Formula  Space group  Case  Method  Result  expt.
Al2PtLi  Fm-3m  -  r²SCAN  volume per atom 13.8 Å³/atom  volume 13.44 Å³/atom (diffraction)
Ta3ZrLaO11  P6322  -  HSE  computed E_gap 5.28 eV  -
tin tetraborate (SnB4O7)  Pmn21  (1 0 0) surface plane  r²SCAN  surface energy γ 0.67 J/m²  -
Ga4Co8Fe3Sc  R-3m  -  r²SCAN+DMFT at 600 K with a fixed double counting, paramagnetic  DMFT gap in the paramagnetic phase 0.0 eV; largest single-axis instantaneous local moment from dynamical mean-field theory 2.83 Bohr magnetons; largest long-lived local moment along one axis in paramagnetic DMFT 2.63 Bohr magnetons  -
Ba3Ta4O12  Im-3m  (411) surface  r²SCAN  surface energy γ 1.23 J/m²  -
FeCuBi2O6  R3  -  r²SCAN+U+rVV10  shear elastic modulus 60 GPa; E 156 GPa  -
Ge2TeSe  Pm  -  r²SCAN+rVV10  crystal density 5.73 g/cm^3; energy relative to competing phases 58 meV per atom; cohesive energy 3.43 eV atom⁻¹; Fermi-level density of states 0.00 per eV per atom  -
BeCd3Te4  I-42m  -  HSE  computed E_gap 2.07 eV  -
Y10NiAl3  P63/mmc  (10-11) surface  r²SCAN  surface energy γ 1.17 J/m²  -
Hf5Si3  P63/mcm  -  r²SCAN  formation energy per atom -0.79 eV atom⁻¹  formation enthalpy -559 kJ/mol, or -0.724 eV/atom (298 K)
ZnTi2B2  Cmmm  -  r²SCAN  bulk modulus B 177 GPa  -
V4Ag3O12  P1  -  r²SCAN+U  shear elastic modulus 23 GPa; E 62 GPa  -
Bi3LaTe6  P21/m  -  HSE  computed E_gap 1.13 eV  -
Al2Ca5Si3O14  C2/c  -  HSE  computed lowest direct bandgap 6.59 eV  -
rock-salt lanthanum phosphide  -  -  r²SCAN  formation energy per atom -1.82 eV atom⁻¹  formation enthalpy -72.2 kcal/mol (NaCl type)
Bi5TlTi3  P6/mmm  -  r²SCAN+rVV10  net magnetic moment μ 0.00 Bohr magnetons per atom  -
AlNi4Fe3  I4/mmm  -  r²SCAN  crystal density 7.82 g/cm^3; energy relative to competing phases 39 meV per atom; cohesive energy 4.74 eV atom⁻¹; Fermi-level density of states 0.47 per eV per atom  -
Sr3CaO4  Pm-3m  (210) surface  r²SCAN  surface energy γ 0.98 J/m²  -
HfSe  P-6m2  -  r²SCAN  net magnetic moment μ 0.00 Bohr magnetons per atom  -
AlSr3N3  P63/m  -  r²SCAN  crystal density 4.10 g/cm^3; energy relative to competing phases 49 meV per atom; cohesive energy 4.31 eV atom⁻¹  -
Al4SiC4  P63mc  (21-30) surface plane  r²SCAN  surface energy γ 1.97 J/m²  -
ThCr2Si2-type Co2SrSi2  -  -  GGA-PBEsol  computed E_gap 0.00 eV  -
Co6Fe5Ge  Immm  -  r²SCAN  bulk modulus B 197 GPa  -
Ga3ZnTi5  P63/mcm  -  r²SCAN  net magnetic moment μ 0.00 Bohr magnetons per atom  -
PtFe8  I4/mmm  -  r²SCAN  shear elastic modulus 72 GPa; E 192 GPa  -
Sr2YNbO6  P21/c  -  r²SCAN  net magnetic moment μ 0.00 Bohr magnetons per atom  -
Fe5Ir7  Cmmm  -  r²SCAN  bulk modulus B 263 GPa  -
chalcopyrite magnesium germanium arsenide  -  -  DD-r²SCANH with spin-orbit coupling  computed E_gap 1.67 eV  -
dimagnesium carbide (Mg2C)  Fm-3m  -  diffusion Monte Carlo on cohesion (with LDA's fixed nodes, against r²SCAN)  ΔE_coh (DMC − DFT) -0.13 eV atom⁻¹  -
CuAl2AsSe2  I-4m2  -  AMSET (on r²SCAN's bands)  electron drift mobility in the PV cell 475.2 cm2/V·s; μh in the photovoltaic cell 58.7 cm2/V·s  -
InZnLa  P63/mmc  -  the RPA on formation and cohesion (on r²SCAN's orbitals)  RPA formation energy -0.50 eV atom⁻¹  -
In7Sr2  P-3m1  (0001) surface plane  r²SCAN  E_vac − EF 3.21 eV  -